DFT results

| crystal | symmetry | case | theory | remark | lattice thermal conductivity along c at 300 K by the Boltzmann equation in HSE06 [W/(m K)] | observed |
|---|---|---|---|---|---|---|
| YHS | P-6m2 | temperature: 300 | HSE06 | - | 23.85 | - |
| ZrGe2O6 | P4_2/mnm | temperature: 300 | HSE06 | - | 12.42 | - |
| ZnMg2S3 | Cmc2_1 | temperature: 300 | HSE06 | - | 15.88 | - |
| Ca2HfO4 | Pbam | temperature: 300 | HSE06 | - | 13.97 | - |
| AlIn2P3 | Imm2 | temperature: 300, grain: 20 | HSE06 | - | 31.27 | - |
| SrZrB2O6 | R-3 | temperature: 300 | HSE06 | - | 3.49 | - |
| Bi2Mg2Sr | P-3m1 | temperature: 300 | HSE06 | - | 4.53 | - |
| pseudobrookite-type TiSc2O5 | - | temperature: 300 | HSE06 | - | 9.64 | - |
| GaMg2AgS4 | I-42m | temperature: 300 | HSE06 | - | 3.39 | - |
| alpha′-Ga2S3 | Cc | temperature: 300 | HSE06 | - | 10.15 | - |
| NiMgNd2O6 | P2_1/c | temperature: 300 | HSE06 | - | 5.38 | - |
| zircon (ZrSiO4) | - | temperature: 300 | HSE06 | - | 23.66 | thermal conductivity = 4.8 W/(m K) (zircon, along c, 298 K) |
| Cd2SiO4 | Pnma | temperature: 300 | HSE06 | - | 3.37 | - |
| MoLuO4 | P-1 | temperature: 300, grain: 20 | HSE06 | - | 5.86 | - |
| InMg2AgSe4 | Pmn2_1 | temperature: 300 | HSE06 | - | 2.68 | - |
| Cu2CdGeSeS3 | Cm | temperature: 300 | HSE06 | - | 4.17 | - |
| InRbO2 | R-3m | temperature: 300 | HSE06 | - | 5.35 | - |
| stannite Cu2ZnGeSe4 | I-42m | temperature: 300 | HSE06 | - | 5.35 | Cu2ZnGeSe4 (phase not stated): thermal conductivity = 3.21 W/(m K) (300 K) |
| ordered Sc0.25Ga0.75N | Cm | temperature: 300 | HSE06 | - | 61.17 | - |
| BaTe2 | I4/mcm | temperature: 300 | HSE06 | - | 1.29 | - |
| ordered In0.5Al0.5O | R-3m | temperature: 300 | HSE06 | metallic, and in good metals electrons carry most of the heat; the lattice part leaves out scattering by electrons, so may be too high | 24.60 | - |
| CuHg2GaS4 | I-42m | temperature: 300 | HSE06 | - | 1.18 | - |
| ceria (CeO2) | Fm-3m | temperature: 300 | HSE06 | - | 13.39 | thermal conductivity = 14.1 W/(m K) (polycrystal, 95% dense, 295 K) |
| stannite GaZn2CuSe4 | - | temperature: 300 | HSE06 | - | 9.26 | - |